At the PBEsol level, PdIn2Sn2 (space group I4mm) shows a mean atomic volume of 22.7 A^3/atom.
At the PBEsol level, monoclinic InAl3N4 (space group No. 8) (-0.5% uniaxial strain along [001]) shows a mean atomic volume of 11.6 A^3/atom.
At the AM05+U level, GdYN2 (space group P-6m2) (at 5 GPa) shows a mean atomic volume of 16.7 A^3/atom.
At the PBE level, double perovskite cesium sodium yttrium chloride shows a mean atomic volume of 32.3 A^3/atom. In experiments on it, the volume is 30.97 Å³/atom (diffraction).
At the PBE level, rhombohedral Mg3Zn4O7 (space group No. 160) (R3m order with 29% unlike pairs) shows a mean atomic volume of 12.3 A^3/atom.
At the MACE-MPA-0 (machine-learned potential) level, FeIrNi2 (space group Pmm2) (+1% uniaxial strain along [010]) shows a mean atomic volume of 12.3 A^3/atom.
According to PBEsol, orthorhombic TaW (space group No. 67) has a mean atomic volume of 16.6 A^3/atom.
According to r2SCAN, Sc3InN4 (space group Pm-3m) (at 20 GPa) has a mean atomic volume of 10.8 A^3/atom.
According to SevenNet-l3i5 (machine-learned potential), orthorhombic Cs2ZnS2 (space group No. 72) (+3% biaxial strain in the (001) plane) has a mean atomic volume of 35.1 A^3/atom.
According to PET-OMat-S (machine-learned potential), hexagonal niobium carbide (space group No. 187) has a mean atomic volume of 11.8 A^3/atom. In the lab, NbC (Fm-3m) shows a volume of 11.16 Å³/atom (diffraction).
According to vdW-DF2, cubic Li2PdIn (space group No. 216) has a mean atomic volume of 18.0 A^3/atom.
At the PET-OMAD-S (machine-learned potential) level, PtCuAl3 (space group P3m1) (-1% biaxial strain in the (0001) plane) shows a mean atomic volume of 15.1 A^3/atom.
According to GFN1-xTB (tight binding), monoclinic Ti6CN5 (space group No. 10) (+0.8% biaxial strain in the (001) plane) has a mean atomic volume of 9.4 A^3/atom.
At the optB88-vdW level, tetragonal RhPt (space group No. 123) (+1.6% biaxial strain in the (110) plane) shows a mean atomic volume of 15.2 A^3/atom.
According to CHGNet 0.3.0 (machine-learned potential), monoclinic Co5Ni (space group No. 10) (+1.5% biaxial strain in the (001) plane) has a mean atomic volume of 11.1 A^3/atom.
According to PET-OMat-S (machine-learned potential), monoclinic InGa3N3As (space group No. 8) has a mean atomic volume of 15.5 A^3/atom.
According to SevenNet-0 (machine-learned potential), orthorhombic Ir5Ni3Ge4 (space group No. 25) (at 4 GPa) (remark: doubtful: it relaxed to a cell whose proportions differ from the given one's by over 8%) has a mean atomic volume of 13.7 A^3/atom.
According to LDA, rock-salt hafnium nitride (space group No. 225) has a mean atomic volume of 11.1 A^3/atom. Experiment gives it a volume of 11.53 Å³/atom (diffraction).
According to PBE+D3(BJ), In3NPAs (space group P3m1) (+1.5% uniaxial strain along [0001]) has a mean atomic volume of 23.4 A^3/atom.
According to PET-OMat-S (machine-learned potential), TiWCu3Ni3 (space group Pmm2) has a mean atomic volume of 12.6 A^3/atom.
At the vdW-DF-cx level, monoclinic TiNiP2S6 (space group No. 5) shows a mean atomic volume of 19.0 A^3/atom.
At the rVV10 level, hexagonal TaNbS4 (space group No. 187) (+0.8% biaxial strain in the (0001) plane) shows a mean atomic volume of 20.0 A^3/atom.
At the rev-vdW-DF2 level, Pb8SSe5Te2 (space group Pm) shows a mean atomic volume of 30.5 A^3/atom.
According to PBE+D3(BJ), trigonal TlGaSSe (space group No. 156) has a mean atomic volume of 25.8 A^3/atom.
According to PBE, hexagonal YLuSc2O6 (space group No. 187) has a mean atomic volume of 13.5 A^3/atom.
According to SevenNet-0 (machine-learned potential), trigonal Ga2AsSb (space group No. 156) has a mean atomic volume of 26.8 A^3/atom.
According to PBE+D3(BJ), trigonal CaMg2Bi2 (space group No. 164) has a mean atomic volume of 29.1 A^3/atom. Experiment gives it a volume of 29.57 Å³/atom (173 K, diffraction).
At the vdW-DF-cx level, rhombohedral PbHgTe2 (space group No. 166) shows a mean atomic volume of 30.8 A^3/atom.
According to PBEsol, trigonal K2Sb2HfS6 (space group No. 147) has a mean atomic volume of 26.3 A^3/atom.
At the PBE level, monoclinic lanthanum lutetium oxide (space group No. 12) shows a mean atomic volume of 14.8 A^3/atom.
At the PBE level, trigonal CaMn2PAs (space group No. 156) (at 4 GPa) shows a mean atomic volume of 18.3 A^3/atom.
According to PBE, rhombohedral Al5N2PAs2 (space group No. 160) (-0.8% uniaxial strain along [0001]) has a mean atomic volume of 17.3 A^3/atom.